Calculated properties

1. hexagonal indium monotelluride (P6<sub>3</sub>/mmc): PET-OMAD-S+D3(BJ) (machine-learned potential) atomic volume 32.9 Å³ per atom [observed: InTe (Fm-3m): volume 29.22 Å³/atom (diffraction)]